Computed values

- rutile-type silica, ε_[100] = -1%, uniaxial: RPBE+D3 atomic volume 8.0 Å3/atom; vs lab value: unstrained SiO2 (P42/mnm): volume = 7.75 Å³/atom (diffraction)
- Nb2VCN2 (space group I4mm, #107): PET-OMAD-S (machine-learned potential) atomic volume 10.1 Å3/atom